Simulation summary

Crystal; Space group; System; Method; Volume [Å³ per atom]; measured
Mg4O5Zn; R-3m; -; DFT (PBE); 9.7; -
Ta2NbSi6; C222; +1% biaxial strain in the (001) plane; DFT (PBEsol); 14.6; -
L21 AlRu2Ti; -; -; DFT (PBE); 14.2; -
N4Ti3Zr; C2/m; ε_[001] = -0.75%, uniaxial; GFN1-xTB (tight binding); 9.4; -
Al2As5B2In4Sb3; Amm2; -; r2SCAN meta-GGA; 25.1; -
Mo2NbS8W; P3m1; ε_[1-100] = +0.75%, uniaxial; GFN1-xTB (tight binding); 17.2; -
rock-salt ZrN; Fm-3m; +1.5% uniaxial strain along [001]; revPBE; 12.4; unstrained ZrN (Fm-3m): volume = 11.99 Å³/atom (diffraction)
Cu3S4Sb; I-43m; -; LAK; 19.5; Cu3S4Sb (I-42m): volume = 19.55 Å³/atom (diffraction)